Calculated properties

CaAc₂O₄ (I4/mmm, no. 139) was studied in PBEsol, where its volume per atom equals 16.7 Å3/atom.
Ru₂Rh₄Ni₅ (P1̄, no. 2) was studied in r2SCAN (remark: doubtful: it includes the strain energy of another functional's geometry), where its formation energy per atom equals 0.09 eV atom⁻¹.
Ta2IrGe2 (P4/mbm) was studied in r2SCAN, where its mass per unit volume equals 14.49 g/cm³, its average nearest-neighbor distance ⟨dNN⟩ equals 2.534 Å, its a-axis length equals 6.215 Å, its unit-cell parameter c equals 4.150 Å and its average distance from the Ta site to its 15 nearest neighbors equals 3.008 Å.
Within r2SCAN, FePdAl₂ (P4/mmm, no. 123) (on the lattice of FeNiAl2) is found to have a computed VBM–CBM gap of 0.00 eV.
RaMnSO₆ (P312, no. 149) (at 6 GPa) was studied in PBEsol, where its volume per atom equals 12.4 Å3/atom.
Sc₃Au₂Ga (P4/mmm, no. 123) was studied in SevenNet-l3i5 (machine-learned potential) (remark: without LO-TO splitting), where its highest phonon wavenumber at q = 0 (without LO–TO splitting) equals 212 1/cm.
Experimentally, C7H7BrN2S (P-1) has a volume of 11.90 Å³/atom (100 K, diffraction). Within optPBE-vdW, C₇H₇BrN₂S (P1̄, no. 2) is found to have a volume per atom of 12.1 Å3/atom.
VMo₂PtTe₈ (P2/m, no. 10) was studied in r2SCAN+rVV10, where its net magnetic moment μ equals 0.15 Bohr magnetons per atom.
Within TM, Ti₂Cu (Fd3̄m, no. 227) is found to have a net magnetic moment μ of 0.33 Bohr magnetons per atom.
HfZrSeO₅ (Pm, no. 6) (-0.5% uniaxial strain along [010]) was studied in r2SCAN+D3(BJ), where its volume per atom equals 13.2 Å3/atom.
B1 VC was studied in WC, where its electronic DOS in a window of about ±0.2 eV centered on the Fermi energy equals 0.554 states/eV per atom and its ⟨vF⟩ equals 4.744 10⁵ m/s.
LaMnSiN (P4/nmm) (no spin) was studied in LDA, where its electronic DOS in a window of about ±0.4 eV centered on the Fermi energy equals 0.740 states/eV per atom.